First-principles data

| crystal | symmetry | experiment | method | theoretical E_gap [eV] |
|---|---|---|---|---|
| gamma-tritin tetranitride | - | band gap 1.55 eV (γ, spinel) | revPBE+D3 | 0.50 |
| niobium iron antimonide (NbFeSb) | F-43m | band gap 0.41 eV (room-temperature FTIR reflectance) | HSE06, corrected for spin-orbit coupling | 1.25 |
| delta-caesium lead triiodide | - | - | r2SCAN+rVV10, corrected for spin-orbit coupling | 2.14 |
| iodine(I) chloride (ICl) | P2_1/c | - | HSEsol | 2.87 |
| tungsten(IV) telluride (WTe2) | Pmn2_1 | WTe2 (6-layer polytype, Pmn21): band gap 0.03 eV (film, doped, 2 layers, 10 K, ARPES) | revPBE+D3 | 0.00 |
| rocksalt barium monosulfide | Fm-3m | band gap 4.0 eV | HSE06+D3 | 3.06 |
| CsCl-type thallium monobromide | - | band gap 2.68 eV (CsCl type) | PBE0 | 3.29 |
| mullite-type Bi2Ga4O9 | - | band gap 2.75 eV (powder) | r2SCANh | 4.19 |